Simulation summary

| Crystal | Symmetry | System | experiment | Theory | Result |
|---|---|---|---|---|---|
| A15 V3Ge | Pm-3n | - | formation enthalpy -141.2 kJ/mol (cubic, 298 K) | DFT-LDA | formation energy from the elements -0.39 eV atom⁻¹ |
| alpha-MnTe | #194 | - | band gap 1.27 eV (NiAs type) | SCAN | calculated energy gap 0.56 eV |
| Cr₄MnB₂As | #140 | - | - | GGA-PBE | volume 10.4 Å^3/atom |
| TaMoS₄ | #187 | +1.5% biaxial strain in the (0001) plane | - | rev-vdW-DF2 | N(E) within ~0.2 eV of EF 0.405 states/eV per atom |
| Pb2FeBiO6 | Fm-3m | at 4 GPa | - | GGA-PBEsol | N(E) within ~0.2 eV of EF 0.242 states/eV per atom; spin polarization P close to the Fermi level -79.38 %; largest atomic spin magnetic moment 2.314 μB |
| SrSnBr₄ | #129 | - | - | r2SCAN+D3(BJ) | volume 31.4 Å^3/atom |
| Ga3Al5As8 | P3m1 | - | - | GGA-PBE | reciprocal of the direction-averaged inverse hole effective mass 0.179 mₑ |
| Mo₄InS₈ | #216 | - | - | GGA-PBEsol | total magnetic moment per atom 0.06 μB per atom |
| fcc Cu | - | - | volume 11.60 Å³/atom (diffraction) | r²SCAN | volume 11.4 Å^3/atom |
| Sb2S3 | Pnma | - | volume 24.38 Å³/atom (293 K, diffraction) | PBE+D3(BJ) | volume 23.4 Å^3/atom |
| Y₂Sc₃N₅ | #12 | - | - | r²SCAN | length of lattice vector a 10.95 Å; lattice parameter b 3.309 Å; c-axis length 8.117 Å; mass density 4.969 g/cm^3; average nearest-neighbor distance ⟨dNN⟩ 2.262 Å; interaxial angle β in the conventional cell 119.6 degrees |
| HfWO₄ | #7 | -0.5% biaxial strain in the (001) plane | - | GGA-PBE | distance from tungsten to the furthest atom in its first coordination sphere 2.191 Å; (001) out-of-plane strain 0.501 % |